Simulation summary

crystal, space group, case, functional, remark, result, experiment
Co2Pd3Ni4, C2/m, -, PBEsol+DMFT, -, calculated band gap 0.00 eV, -
Na3PO4 (trisodium phosphate), I-42m, -, DFT-PBEsol, doubtful, hole effective mass (harmonic mean over directions) 6.800 m_0, -
MgYPd, P-62m, -, LDA (VWN), -, density of states N(E) averaged over approximately EF ± 0.2 eV 0.794 states/eV per atom, -
Hf2RuGe2, P4/mbm, -, PET-OMat-S (machine-learned potential), -, "single-crystal elastic constant C44 90.92 GPa; Poisson's ratio νH in the Hill approximation 0.277; speed of sound (longitudinal, polycrystalline) 4.776 km/s; transverse acoustic velocity vT in polycrystalline form 2.651 km/s; Debye temperature from elastic wave velocities 339.9 K", -
YGeTaO6, P312, -3% (0001) biaxial strain, mBJ, -, absorption edge at α = 10 μm⁻¹ 5.835 eV; spectral reflectance at 589 nm 9.809 %; n at 589 nm 1.912; optical constant k at λ = 589 nm 0.000; n at 193 nm 2.517; optical constant k at λ = 193 nm 0.942, -
C9H4Cl3IO, P-1, at 1.5 GPa, DFT (LDA), -, hole effective mass (harmonic mean over directions) 2.265 m_0, -
AgAuIn8, C222, -, DFT-PBEsol, -, enthalpy of formation -0.06 eV/atom, -
MoNi7, Fm-3m, -4.5% (001) biaxial strain, PBEsol+DMFT, -, highest long-lived on-site d-electron moment in the paramagnetic (PM) phase 0.384 μB; max. d-shell μ_inst 1.780 μB; QP mass enhancement 1.762, -
TaRuP, Pnma, -, BEEF-vdW, -, density of states N(E) averaged over approximately EF ± 0.4 eV 0.353 states/eV per atom, -
Co2Ge (dicobalt germanide), P-62m, -, DFT-r2SCAN, -, average volume per atom 11.6 Å³/atom, -
SnAl2C, R-3m, -, MACE-MPA-0 (machine-learned potential), -, enthalpy of formation 0.00 eV/atom, -
FeCo3, Pm-3m, -, PET-OMat-S (machine-learned potential), -, average volume per atom 11.1 Å³/atom, -
MnCoZn2, I4/mmm, under 3 GPa pressure, DFT-PBEsol, -, single-crystal elastic constant C12 167.2 GPa; single-crystal elastic constant C13 136.2 GPa; single-crystal elastic constant C33 188.0 GPa; single-crystal elastic constant C44 115.8 GPa; maximum atom-resolved spin moment 3.183 μB; Poisson's ratio νH in the Hill approximation 0.337, -
MgB4 (magnesium tetraboride), Pnma, -1.2% (100) biaxial strain, M06-HF, -, calculated band gap 4.16 eV, -
Zn4STe3, P3m1, -, GAM, -, average volume per atom 28.7 Å³/atom, -
Hf2Se (dihafnium selenide), P63/mmc, -, r2SCAN+SOC, -, density of states N(E) averaged over approximately EF ± 0.2 eV 0.379 states/eV per atom, -
Ni3S4 (trinickel tetrasulfide), C2/m, -, DFT (LDA), -, density of states N(E) averaged over approximately EF ± 0.2 eV 0.547 states/eV per atom, -
CdHfF6, P4/mmm, P4/mmm atomic arrangement with 67% mixed pairs, DFT-r2SCAN, -, D_calc 4.433 g/cc; ⟨dNN⟩ 2.006 Å, -
W5Te8, C2/m, -1.5% [001] uniaxial strain, PET-OMat-S (machine-learned potential), -, "strain energy per atom 1.676 meV per atom; σ (uniaxial, tension positive) -1.476 GPa", -
Ag2CoAl3, P4/mmm, -, SCAN+rVV10, -, enthalpy of formation -0.30 eV/atom, -
Ta3Mo4, I4mm, -, PET-OMat-S (machine-learned potential), -, "GH 76.65 GPa; E_Hill 206.5 GPa; total energy with respect to the I4/mmm structure 47.24 meV per atom; Poisson's ratio νH in the Hill approximation 0.347; speed of sound (longitudinal, polycrystalline) 4.993 km/s; transverse acoustic velocity vT in polycrystalline form 2.415 km/s", -
NbS, P-6m2, -0.75% uniaxial strain along [1-100], SCAN+rVV10, -, average volume per atom 15.4 Å³/atom, unstrained NbS (P-6m2): volume = 15.55 Å³/atom (diffraction)
AgInSe2 (silver indium selenide), R-3m, -1% [11-20] uniaxial strain, PET-OMAD-S (machine-learned potential), -, average volume per atom 21.6 Å³/atom, unstrained AgInSe2 (I-42d): volume = 27.00 Å³/atom (diffraction)
L12 TiCo3, -, -3% (110) biaxial strain, DFT-r2SCAN, doubtful, average volume per atom 11.1 Å³/atom, unstrained TiCo3 (Pm-3m): volume = 11.80 Å³/atom (diffraction)